Simulation summary

r2SCAN run on Hf2ScN [P63/mmc], +2.4% uniaxial strain along [11-20] finished: volume per atom = 17.9 Å^3/atom
r²SCAN+rVV10 run on Hf2ZrTiO8 [Cmm2], +1.2% biaxial strain in the (001) plane finished: volume per atom = 12.2 Å^3/atom
TM run on GaSbO4 [F-43m] finished: volume per atom = 25.3 Å^3/atom
r2SCAN run on LiSr2O6I [R-3] finished: volume per atom = 12.4 Å^3/atom
HSE06 run on LiNO3 [R32] finished: volume per atom = 10.3 Å^3/atom
LDA run on SbTeCl [P63mc] finished: volume per atom = 28.9 Å^3/atom
vdW-DF2 run on LaNiGa3 [I4mm] finished: volume per atom = 21.3 Å^3/atom
WC run on HfZrCu [I4mm] finished: volume per atom = 18.4 Å^3/atom
r2SCAN run on YRh [P21/m] finished: volume per atom = 21.1 Å^3/atom; vs measured: YRh (Pm-3m): volume = 19.77 Å³/atom (diffraction)
LDA run on Ga2AsBi [I-42d] finished: volume per atom = 26.1 Å^3/atom
HSE12s run on HfZrCo2Zn [Imm2], ε_[010] = +0.75%, uniaxial finished: volume per atom = 15.4 Å^3/atom
PBEsol run on In4Ga3Sb2As5 [R3m] finished: volume per atom = 27.5 Å^3/atom